* GeBiSbTe4 (R3m, rhombohedral), +2% biaxial strain in the (0001) plane: HSE06 hybrid DFT (remark: doubtful: the step to a band edge, which was taken from another method's bands, may not hold here) calculated Eg 0.25 eV [experiment: unstrained GeBiSbTe4 (trigonal, R-3m): band gap 0.2 eV]
* titania (P42/mnm, tetragonal), on the lattice of SnO2: DFT (PBEsol) calculated Eg 1.50 eV [experiment: unstrained TiO2 (rutile, P42/mnm): band gap 3.01 eV]
* InS, sheet, +1.6% biaxial strain in its plane: DFT (PBEsol) calculated Eg 1.66 eV
* TiSi3O8 (Cmmm, orthorhombic): B3LYP calculated Eg 3.86 eV
* hexagonal delafossite YCuO2, at 12 GPa: HSE06 hybrid DFT calculated Eg 4.07 eV [experiment: YCuO2 (phase not stated) at ambient pressure: optical gap 3.5 eV]
* Ni2AgIn (P-6m2, hexagonal), -1.5% biaxial strain in the (0001) plane: DFT-LDA calculated Eg 0.00 eV
* Bi3Sb3SeS2Te6, nanosheet, +0.8% biaxial strain in its plane: DFT-LDA calculated Eg 0.75 eV
* Ca3P4 (Fdd2, orthorhombic): HSE06@PBE calculated Eg 1.56 eV
* rock-salt strontium telluride (Fm-3m, cubic), +2% uniaxial strain along [111]: r2SCAN meta-GGA calculated Eg 2.15 eV [experiment: unstrained SrTe (Fm-3m): smallest direct gap 3.6 eV (optical spectroscopy)]
* Co9S8 (Fm-3m), -3% uniaxial strain along [001]: DFT-LDA calculated Eg 0.00 eV [experiment: unstrained Co9S8 (Fm-3m): band gap 0 eV (metallic, no gap)]
* Cd6Se5Te (R3, rhombohedral), +2% uniaxial strain along [0001]: DFT-LDA calculated Eg 0.36 eV
* InSb3Te6, sheet: HSE06 hybrid DFT calculated Eg 0.68 eV
* Ge7Si5 (Cm, monoclinic), -2.4% biaxial strain in the (001) plane: GLLB-SC calculated Eg 0.51 eV
* yttrium niobate (P21, monoclinic): revPBE calculated Eg 2.89 eV [experiment: YNbO4 (C2/c): optical gap 4.4 eV (at an unstated temperature, from Tauc plots of transmittance, on a single crystal)]
* Pb2SnTiO6 (Fm-3m, cubic), at 3 GPa: DFT (PBE) calculated Eg 2.69 eV
* calcium metatantalate (P42/mnm, tetragonal), +1.6% biaxial strain in the (100) plane: PBE0@PBE (remark: doubtful: the k-points may have missed a band edge, or a crossing of bands) calculated Eg 5.03 eV [experiment: unstrained CaTa2O6 (phase not stated): band gap 4.0 eV]
* ordered Mg0.25Zn0.75O (I-42m, tetragonal): HSE06@PBE calculated Eg 3.00 eV [experiment: Mg0.25Zn0.75O (alloy, wurtzite, P63mc): band gap 3.8 eV (film, 300 K, optical absorption)]
* Hf2MoNb2N5 (I4mm, tetragonal), on the lattice of Hf2ZrNb2N5: r2SCAN meta-GGA calculated Eg 0.00 eV
* tungsten(VI) oxide (P4/nmm, tetragonal): DFT (PBEsol) calculated Eg 0.55 eV [experiment: WO3 (P21/c): band gap 2.6 eV (bulk)]
* KBiS2 (R-3m): PBE0@PBE calculated Eg 2.75 eV [experiment: optical gap 1.55 eV (at room temperature, by diffuse reflectance, on a powder)]
* PbAl2ZrO6 (I-42m, tetragonal), at 5 GPa: DFT (PBEsol) calculated Eg 1.85 eV
* mixed-valence perovskite CsAuI3, +2.4% biaxial strain in the (100) plane: HSE06@PBE calculated Eg 1.17 eV [experiment: unstrained CsAuI3 (I4/mmm): band gap 1.06 eV (powder, optical absorption edge)]
* B2 RuAl (Pm-3m), +2.4% biaxial strain in the (001) plane: revTPSS calculated Eg 0.00 eV [experiment: unstrained RuAl (Pm-3m): band gap 0 eV (metallic, no gap)]
* CoNiC2O6 (R-3), -0.8% biaxial strain in the (10-10) plane: DFT (PBE) calculated Eg 0.50 eV